DFT results

Calculations on NbTiCN in P4/mmm with rSCAN yield a N(E) within ~0.2 eV of E$_{F}$ of 0.380 states/eV per atom and a ⟨v$_{F}$⟩ of 7.274 10⁵ m/s. Calculations on HgZnSTe in P3m1 (at 4.5 GPa) with SevenNet-0 (machine-learned potential) (remark: without LO-TO splitting) yield a highest optical phonon frequency at Γ of 278 cm^-1. With GGA-PBEsol, we obtain for a sheet of Mo2ReS6 a N(E) within ~0.2 eV of E$_{F}$ of 0.485 states/eV per atom. With PET-OMat-S (machine-learned potential), we obtain for V$_{2}$Zr in I4/mmm a volume per atom of 17 Å3/atom. In the lab, V2Zr (Fd-3m) shows a volume of 17.23 Å³/atom (diffraction). Calculations on Cr$_{4}$FeMgO$_{8}$ in Imm2 with GGA-PBEsol yield a magnetic moment per atom of 0.3 Bohr magnetons per atom. Calculations on Ga$_{4}$YN$_{5}$ in Immm with GGA-PBE yield a volume per atom of 11 Å3/atom. Calculations on LiTaO3 in R-3c (at 12 GPa) with GGA-PBE yield an electron effective mass of 0.67 mₑ. With SevenNet-0 (machine-learned potential), we obtain for LaBrCl2 in Pm (+1.5% uniaxial strain along [100]) a strain energy of 0.540 meV/atom and a uniaxial stress (+ tensile, − compressive) of 0.386 GPa. With MACE-MPA-0 (machine-learned potential), we obtain for Zr3SiO8 in R-3m a ΔE$_{f}$ of -3.0 eV per atom. With GGA-PBE, we obtain for NaAlNb2O6 in P4/mmm a volume per atom of 13 Å3/atom. With HSE06@PBE, we obtain for Nb$_{2}$LiKSe$_{4}$ in P$\bar{3}$m1 (+3% strain along the [11$\bar{2}$0] axis, no transverse cell relaxation) a calculated band-gap energy of 1.0 eV. With GGA-PBE, we obtain for Fe$_{4}$CrB$_{2}$Si in I4/mcm a magnetic moment per atom of 0.8 Bohr magnetons per atom. Calculations on Sn$_{2}$Mg$_{2}$Se$_{3}$Te$_{3}$ in Cm with GGA-PBEsol yield a theoretical density of 5.609 g/cm^3, a mean nearest-neighbor separation of 2.718 Å, a cell parameter a of 20.67 Å, a lattice constant b of 3.878 Å, a unit-cell edge length c of 7.109 Å and an interaxial angle β in the conventional cell of 109.8 °. With GGA-PBEsol, we obtain for Sr$_{2}$BaS$_{3}$ in P$\bar{3}$m1 (remark: without LO-TO splitting) a highest optical phonon frequency at Γ of 255 cm^-1. Calculations on MoW$_{2}$GeSi$_{5}$ in Fmm2 ((001) biaxial strain, ε = +0.8%) with PET-OMAD-S (machine-learned potential) yield a volume per atom of 14 Å3/atom. With r²SCAN+D3(BJ), we obtain for TiCs$_{4}$GeCl$_{12}$ in R$\bar{3}$m (P = 8 GPa) a calculated band-gap energy of 2.4 eV.